Mg3Cu2Zn7 (R-3m) by r²SCAN -> mean atomic volume 15.3 A^3/atom
Ba2CaRh (Immm) by r²SCAN+rVV10 -> mean atomic volume 41.7 A^3/atom
ZrV2B4 (Immm) by r²SCAN -> mean atomic volume 9.6 A^3/atom
Hg₂Sb₃Cl (No. 15) by r²SCAN+rVV10 -> mean atomic volume 30.6 A^3/atom
FeTa2S5 (Cmcm) by r²SCAN+rVV10 -> mean atomic volume 19.8 A^3/atom
Ba₃(CO₃)Cl₄ (No. 62) by r²SCAN -> mean atomic volume 22.8 A^3/atom
BiAsO₃ (No. 14) by r²SCAN+rVV10 -> mean atomic volume 14.9 A^3/atom
YWN₃ (No. 161) by r²SCAN -> mean atomic volume 12.2 A^3/atom
TlAgCu₂F₈ (No. 97) by r²SCAN -> mean atomic volume 12.8 A^3/atom
Cs₂ZrGe₃O₉ (No. 176) by r²SCAN -> mean atomic volume 16.8 A^3/atom
KFe₂(HSeO₃)(SeO₃)₃ (No. 3) by r²SCAN+U -> mean atomic volume 14.0 A^3/atom
Ba₂Ca(HPO₄)₂(H₂PO₄)₂ (No. 14) by r²SCAN -> mean atomic volume 11.8 A^3/atom [observed: volume = 11.74 Å³/atom (293 K, diffraction)]
Np3S5 (Pnma) by r²SCAN -> mean atomic volume 22.4 A^3/atom [observed: volume = 21.89 Å³/atom (100 K, diffraction)]
Y₄Ga₅Ge₂ (No. 10) by r²SCAN -> mean atomic volume 21.5 A^3/atom
Hf₅Ru₄Ir (No. 123) by r²SCAN -> mean atomic volume 16.9 A^3/atom
NbBe₁₂ (No. 139) by r²SCAN -> mean atomic volume 8.7 A^3/atom
C₄H₄N₆O₄ (No. 14) by r²SCAN+rVV10 -> mean atomic volume 9.6 A^3/atom [observed: volume = 10.19 Å³/atom (294 K, diffraction)]
Mg₂Pd₈Al (No. 12) by r²SCAN -> mean atomic volume 15.0 A^3/atom
PbRhIO₆ (No. 149) by r²SCAN -> mean atomic volume 14.2 A^3/atom
Sc₆PdPt₅ (No. 65) by r²SCAN -> mean atomic volume 17.7 A^3/atom
Mg₂Ag₄Ga (No. 1) by r²SCAN -> mean atomic volume 17.8 A^3/atom
MnAg₂Au₆ (No. 12) by r²SCAN -> mean atomic volume 17.2 A^3/atom
TlIn2NpCl6 (C2/m) by r²SCAN+U -> mean atomic volume 34.8 A^3/atom
Ba2MnS4 (Pnma) by r²SCAN+rVV10 -> mean atomic volume 25.6 A^3/atom